* RuIrAgMo (space group #156): r²SCAN softest optical mode frequency at q = 0 (negative if unstable) 62.94 1/cm
* B1 InN: GGA-PBEsol bulk elastic modulus 180 GPa [experiment: bulk modulus = 170 GPa (rocksalt)]
* InAl3P4 (space group #115), on the lattice of InGa3P4: rSCAN calculated band gap 1.8 eV
* SbCuS2 (space group #156): GGA-PBEsol Debye temperature Θ_D from the average sound velocity 299.0 K
* HfGeO4 (space group #88): GGA-PBEsol volumetric mass density 8.550 g/cm^3, avg. NN distance r_NN 1.836 Å, a 4.843 Å, average of the 8 shortest interatomic distances from the Hf site 2.176 Å [experiment: a = 4.862, c = 10.497 Å]
* CaZn2Sb2 (space group #164), +1% biaxial strain in the (0001) plane: GGA-PBEsol (remark: doubtful) N(E) within ~0.2 eV of E_F 0.057 states/eV per atom
* PtS (space group P42/mmc), -2% biaxial strain in the (001) plane: GGA-PBEsol bulk elastic modulus 160 GPa
* α-Al, at 15 GPa: EAM (force field) atomic volume 14 Å^3/atom [experiment: Al (Fm-3m) at ambient pressure: volume = 16.60 Å³/atom (diffraction)]
* sulvanite-type Cu3NbSe4: GGA-PBEsol softest optical mode frequency at q = 0 (negative if unstable) 75.12 1/cm, orientation-averaged phonon thermal conductivity at room temperature 6.242 W m-1 K-1, isotropic average of the lattice thermal conductivity tensor at room temperature in the absence of isotopic disorder 6.351 W m-1 K-1
* rutile RhO2, -3% biaxial strain in the (110) plane: GGA-PBEsol N(E) within ~0.2 eV of E_F 0.556 states/eV per atom, Drude plasma energy ħω_p averaged over directions 3.750 eV, direction-averaged ρλ 11.26 10⁻¹⁶ Ω m², elastic strain energy 40.80 meV per atom, mean in-plane normal stress in the tension-positive convention -22.57 GPa
* Mg3ZnO4 (space group Pm-3m): r²SCAN atomic volume 9 Å^3/atom
* ZrTiN2 (space group #123), 1 + 1 superlattice: GGA-PBEsol basal-plane ρ_e-ph at room temperature 21.27 uOhm cm, phonon-limited electrical resistivity ρ_c at room temperature 17.69 uOhm cm, electron-phonon interaction constant lambda 0.883, mean free path l_e of conduction electrons at room temperature 3.425 nm